First-principles data

* tetragonal Zr3HfO8 (space group #121): HSE06@PBE theoretical smallest direct gap 6.220 eV
* orthorhombic NiTiSi (space group #62): MACE-MPA-0 (machine-learned potential) volume 13.3 Å³/atom; vs experiment: volume 13.19 Å³/atom (diffraction)
* monoclinic TiNb2HfO8 (space group #6), +2.4% [100] uniaxial strain, lateral dimensions fixed: r²SCAN mean distance to the nearest neighbour 2.008 Å, shortest distance from Ti to its first shell of neighbours 1.965 Å, longest distance from Ti to its first shell of neighbours 2.072 Å
* Y2Re4SiGeC2 (space group Amm2), -0.8% biaxial strain in the (001) plane: GGA-PBEsol longest distance from Ge to its first shell of neighbours 2.503 Å, strain normal to the (001) plane 0.715 %